## monoclinic Tb3Be2Ge4(001) [C2/m], sites: 2
the study of adsorption in the RPA (on RPBE's orbitals and structures) results
energy of on-top CO relative to the most favourable alternative site in the random-phase approximation: -0.10 eV

## beta-InSe [P6_3/mmc], Zn interstitial (Zn_i)
r2SCAN+rVV10, against HSE06's band edges results
donor level below the CBM: 0.28 eV
energy separation between the deepest defect level and the nearest band edge: 0.50 eV

## ScHf4N5 [Immm]
DFT-r2SCAN results
bulk modulus K: 269 GPa

## monoclinic Cu2GaTe3(110) [Cc]
DFT-r2SCAN results
remark: on the Te side of (110), next to Te
r2SCAN energy of H2 fragments coadsorbed on neighboring sites: 0.27 eV

## γ-Ca2GeO4(010)
DFT-r2SCAN results
surface energy per unit area: 1.1 J m-2

## triclinic CuCd8Sb15(110) [P1]
r2SCAN+rVV10 results
remark: perhaps lowered by a distortion
surface energy per unit area: 0.5 J m-2

## triclinic Sr4Zr3TiO12 [P-1]
DFT-r2SCAN results
density ρ: 5.35 g/cc
formation energy ΔE_cp relative to the most competing phases: 14 meV/atom
cohesive energy per atom: 6.69 eV/atom

## orthorhombic YMg3Ru(101) [Pnma], slab: large
the study of adsorption in BEEF-vdW (on RPBE's structures) results
σ(E_ads) of OH from the BEEF-vdW ensemble: 0.32 eV

## orthorhombic La2Cu2Sn(010) [Cmmm]
DFT-r2SCAN results
surface energy per unit area: 1.1 J m-2

## trigonal In2TeO6 [P321]
r2SCAN+rVV10 results
elastic shear modulus: 68 GPa
Young's modulus: 181 GPa

## LaLu8Y7O16(O2)8 [Cm]
DFT-r2SCAN results
density ρ: 7.31 g/cc
formation energy ΔE_cp relative to the most competing phases: 26 meV/atom
cohesive energy per atom: 6.49 eV/atom

## FeB-type HfB [Pnma]
r2SCAN+rVV10 results
magnetization M: 0.0 Bohr magnetons per atom

## rhombohedral V7Zn [R-3m]
DFT-r2SCAN results
remark: the magnetic order is undecided
largest site-resolved magnetic moment: 0.55 Bohr magnetons
μ_0M_s: 0.05 T
abs(P(E_F)): 1 %

## tetragonal Hf3GeO8 [I-42m]
evGW0 from r2SCAN results
E_g^dir (evGW₀): 7.40 eV

## pyroxene-type BiGaO3
DFT-HSE06 results
theoretical minimum direct band gap: 3.17 eV
bandgap calculated with spin–orbit coupling (SOC): 2.90 eV

## triclinic ordered GeSe0.25S0.75(001) [P-1]
r2SCAN+rVV10 results
surface energy per unit area: 0.2 J m-2

## BiScS3 [P21/m]
DFT-HSE06 results
theoretical minimum direct band gap: 2.18 eV
bandgap calculated with spin–orbit coupling (SOC): 1.32 eV

## K2AgAs [Cmcm]
DFT-HSE06 results
cell volume per atom: 30 Å^3/atom
observed: K2AgAs (C2221): volume 29.86 Å³/atom (diffraction)

## triclinic Pb7Ni8NbI8O48 [P1]
DFT-HSE06 results
density ρ: 6.57 g/cc
formation energy ΔE_cp relative to the most competing phases: 21 meV/atom

## rhombohedral Sr24Ca7GeO32 [R3m]
DFT-r2SCAN results
bulk modulus K: 93 GPa

## trigonal ordered CdTe0.8Se0.2 [P3m1]
r2SCAN+rVV10 results
minimum site-exchange energy of two unlike atoms: 3.57 eV

## monoclinic Zn12W11TeO48 [C2]
r2SCANh results
cell volume per atom: 11 Å^3/atom

## tetragonal Y(CO3)2 [I-42d]
DFT-r2SCAN results
cell volume per atom: 12 Å^3/atom

## monoclinic Hf6N5 [C2/m]
r2SCAN+rVV10 results
elastic shear modulus: 139 GPa
Young's modulus: 353 GPa

## hexagonal SrP [P-62m]
DFT-HSE06 results
theoretical band gap: 1.1 eV

## rhombohedral CO2(01-11) [R-3c]
r2SCAN+rVV10 results
surface energy per unit area: 0.1 J m-2

## orthorhombic Mg16Zn16TeS31 [Imm2]
r2SCANh results
theoretical band gap: 3.6 eV

## monoclinic Cu2ZnSiTe2S2 [C2], face: (3 0 -1)
a search for surface states (r2SCAN) results
theoretical energy range of the band gap covered by surface states: 0.67 eV
theoretical energy by which filled surface states extend into the bandgap: 0.02 eV
theoretical in-gap extent of unoccupied surface states below the bulk CBM: 0.65 eV

## zeta-Mn2N, dilute-limit Si incorporation
DFT-r2SCAN results
solution energy of Si on the N site: 1.61 eV
heat of solution of silicon on the nitrogen sublattice at the solubility limit: 2.94 eV
ΔV per Si-for-N substitution: 13.4 Å3

## tetragonal Mg4InGa7Sn4N16 [I-4]
r2SCANh results
bandgap calculated with spin–orbit coupling (SOC): 2.19 eV
density ρ: 5.70 g/cc
formation energy ΔE_cp relative to the most competing phases: 49 meV/atom

## orthorhombic WFeB(210) [Pnma]
RPBE results
RPBE ΔE_ads(*H): -0.68 eV
OH adsorption energy (RPBE): -0.47 eV
relative adsorption energy E_ad(H) − E_ad(OH) at the RPBE level: -0.21 eV

## cubic ZrTc(110) [Pm-3m]
RPBE results
RPBE ΔE_ads(*C): 0.481 eV
CH3 adsorption energy (RPBE): 0.15 eV
relative adsorption energy E_ad(C) − E_ad(CH3) at the RPBE level: 0.33 eV